* tetragonal ZrS [P4/nmm], +4.5% shear, axes [100] and [001]: LDA computed band gap Eg 0.0 eV; vs experiment: unstrained ZrS (NaCl type, Fm-3m): band gap 0 eV (a metal, no gap)
* ε-FeSi [P2_13]: HSE03 (remark: doubtful: the step to a band edge, which was taken from another method's bands, may not hold here) computed band gap Eg 1.2 eV; vs experiment: band gap 0.06 eV (cubic, approximate, below 100 K; gap closes at higher temperature)
* hexagonal HfB2, +3% shear, axes [1-100] and [11-20]: LDA computed band gap Eg 0.0 eV; vs experiment: unstrained HfB2 (P6/mmm): band gap 0 eV (a metal, no gap)
* hexagonal Ti2InC [P6_3/mmc]: r2SCAN computed band gap Eg 0.0 eV; vs experiment: band gap 0 eV (a metal, no gap)
* 2H-AlN, pressurized to 6 GPa: GW (G₀W₀@PBEsol) computed band gap Eg 6.1 eV; vs experiment: AlN (2H, P63mc) at ambient pressure: band gap 6.2 eV (300 K)
* hexagonal Li3Sb [P63/mmc]: HSE06@PBE computed band gap Eg 0.9 eV; vs experiment: band gap 1.0 eV (hexagonal, n-type photocathode)
* HfNb3B8 [P6/mmm]: PBE computed band gap Eg 0.0 eV
* alpha-B [R-3m], (0001)-plane biaxial strain: -3%, cell clamped out of plane: r2SCAN0 computed band gap Eg 2.1 eV; vs experiment: unstrained B (phase not stated): band gap 1.5 eV (0 K)
* rhombohedral Sr2NH [R-3m], under uniaxial strain of +1.2% in the [11-20] direction: PBE+D4 computed band gap Eg 1.8 eV
* trigonal Pt2Ga3 [P-3m1], (0001)-plane biaxial strain: +1.5%, cell clamped out of plane: PBEsol computed band gap Eg 0.0 eV
* monoclinic AlBN2 [Pm], +5.4% shear, axes [010] and [100]: HSE06@PBE computed band gap Eg 2.8 eV
* trigonal Ga2AlP2As [P3m1]: GW (G₀W₀@PBE) computed band gap Eg 2.1 eV
* wurtzite BeO: GW (G₀W₀@PBEsol) computed band gap Eg 10.5 eV; vs experiment: band gap 10.6 eV
* trigonal In3P2As [P3m1]: r2SCAN computed band gap Eg 0.6 eV
* orthorhombic MgSe [Cmc2_1]: vdW-DF-C09 computed band gap Eg 2.8 eV; vs experiment: MgSe (zincblende, F-43m): band gap 4.0 eV
* HfNb2CN2 [P-3m1]: r2SCAN computed band gap Eg 0.0 eV
* trigonal AlBNP [P3m1], under uniaxial strain of -1% in the [1-100] direction: HSE06 computed band gap Eg 1.9 eV
* rhombohedral Li8PbO6 [R-3]: PBE computed band gap Eg 2.6 eV
* orthorhombic FeS2: PBE0 computed band gap Eg 2.8 eV
* δ-WN [P-6m2]: PBE computed band gap Eg 0.0 eV
* NbMo [Pm-3m]: MS2 computed band gap Eg 0.0 eV
* B1 CaSe, (001)-plane biaxial strain: +1%: GW (G₀W₀@PBEsol) computed band gap Eg 3.6 eV; vs experiment: unstrained CaSe (Fm-3m): band gap 3.85 eV
* tetragonal ordered Al0.5In0.5Sb [P-4m2]: GW (G₀W₀@PBE) computed band gap Eg 1.1 eV
* tetragonal ordered YSe0.5S0.5 [P4/mmm]: SCAN computed band gap Eg 0.0 eV
* orthorhombic Sr2PdO3 [Immm]: LDA computed band gap Eg 0.2 eV
* InAlP2 [P-4m2]: GW (G₀W₀@PBE) computed band gap Eg 2.2 eV; vs experiment: Al0.5In0.5P (alloy, F-43m): smallest direct gap 2.69 eV (film, 5 K)
* RbN3 [P4/mmm], at 4 GPa: PBE0 computed band gap Eg 5.8 eV
* tetragonal Rh2AlZn [P4/mmm]: AM05 computed band gap Eg 0.0 eV
* trigonal AlBPSb [P3m1], fixed GaBPSb cell: PBEsol computed band gap Eg 0.6 eV
* cubic GaP: GW (G₀W₀@PBE) computed band gap Eg 2.1 eV; vs experiment: band gap 2.35 eV
* antifluorite Li2S [Fm-3m], -3% uniaxial strain along [111]: PBE0@PBE computed band gap Eg 4.9 eV
* trigonal ordered Sc0.5Ga0.5N [P3m1]: PBE computed band gap Eg 2.0 eV